[DFT-r2SCAN] YSi3 [Pm-3m]: bulk modulus B = 85 GPa
[DFT-r2SCAN] Zn2Mg2S3Te [Pmmm]: density = 4.419 g cm⁻³, average nearest-neighbor distance ⟨dNN⟩ = 2.574 angstrom, cell parameter a = 3.678 angstrom, lattice constant b = 5.516 angstrom, c-axis lattice parameter = 7.468 angstrom, average distance from the Zn site to its 6 nearest neighbors = 2.671 angstrom
[DFT (LDA)] RhFe [Pmma] (remark: not the ground state): magnetic moment = 0.75 μ_B/atom; vs measured: RhFe (CsCl-type, Pm-3m): saturation moment per atom 1.85 μB (polycrystal, 52.0 at.% Rh; high-temperature ferromagnetic phase, extrapolated to 0 K, magnetization)
[TM] Al5NiTaTi [P4/mmm]: magnetic moment = 0.13 μ_B/atom
[rev-vdW-DF2] VOCl2 [C2/m], on the lattice of NbOCl2: magnetic moment = 0.25 μ_B/atom
[DFT-r2SCAN] MoRhCu4 [F-43m]: formation energy per atom = 0.12 eV atom⁻¹
[DFT-HSE06] Sr4In2Zn6Sn3Ge5 [Fmm2], +1.5% biaxial strain in the (001) plane: volume = 24.0 Å³ per atom
[DFT-r2SCAN] Co5V4Mg [P4/mmm]: electronic density of states near the Fermi level (within about 0.2 eV) = 0.489 states/eV per atom, spin polarization near the Fermi level = 76.44 %, maximum spin magnetic moment on a single atom = 1.511 μB
[DD-r²SCANH] Ta2O5 [C2/m], uniaxial [001] strain of +2.4%: calculated minimum direct band gap = 6.195 eV; vs measured: unstrained Ta2O5 (Amm2): band gap 4.0 eV (powder, diffuse reflectance)
[AM05] V5RuGe2 [P-4m2]: calculated VBM–CBM gap = 0.00 eV
[TASK] GeSe2 [Fdd2]: calculated minimum direct band gap = 2.544 eV; vs measured: GeSe2 (P21/c): band gap 2.5 eV (crystalline)
[rev-vdW-DF2] HfSn3S3Se5 [P3m1], (0001)-plane biaxial strain: +2%: strong-absorption onset (α = 10 μm⁻¹) = 1.533 eV, reflectance (589 nm) = 39.06 %, refractive index at 589 nm = 3.846, imaginary part of the refractive index at 589 nm = 1.326, refractive index at 193 nm = 1.352, imaginary part of the refractive index at 193 nm = 2.318